Calculations on tetragonal B₄P₃Bi (No. 121) with DFT-PBEsol yield a calculated Eg (direct) of 0.866 eV.

Calculations on monoclinic ZnSnO₂ (No. 11) with r²SCAN+rVV10 (remark: doubtful) yield a calculated Eg (direct) of 1.754 eV.

Experimentally, HgS (P3221) at ambient pressure has a band gap of 2.0 eV. Calculations on cinnabar (mercuric sulfide) (No. 154) (at 1 GPa) with PBEsol+D3(BJ) yield a calculated Eg (direct) of 1.405 eV.

With GW (G₀W₀@r²SCAN), we obtain for orthorhombic sulphur dioxide (No. 41) (uniaxial [010] strain of -1%) a calculated Eg (direct) of 7.648 eV.

Calculations on LaTlSeTe (R3m) with DSH yield a calculated Eg (direct) of 2.738 eV.

Experimentally, Bi2Te3 (R-3m) has a smallest direct gap of 0.18 eV. With hybrid DFT (HSE06), we obtain for Bi2Te3 (Fdd2) a calculated Eg (direct) of 0.770 eV.

With DFT (r2SCAN), we obtain for monoclinic ordered Cs₀.₅Rb₀.₅Ag₃Te₂ (No. 12) (uniaxial [001] strain of -0.8%) a calculated Eg (direct) of 2.267 eV.

Calculations on monoclinic ZnAg₂Hf₂F₁₄ (No. 12) with mBEEF yield a calculated Eg (direct) of 0.886 eV.

With hybrid DFT (HSE06), we obtain for rhombohedral ordered In₀.₂₅Al₀.₇₅Sb₀.₅As₀.₅ (No. 160) a calculated Eg (direct) of 0.361 eV.

Calculations on monoclinic NbNO₂F₆ (No. 12) (at 1 GPa) with DD-PBE0 yield a calculated Eg (direct) of 9.219 eV.

With hybrid DFT (HSE06), we obtain for Al6Si5 (R-3c) (at 10 GPa) a calculated Eg (direct) of 1.493 eV and a mh* (harmonic average over directions) of 0.364 m0.

Calculations on rhombohedral RhLiSe₂ (No. 166) with WC yield a calculated Eg (direct) of 0.681 eV.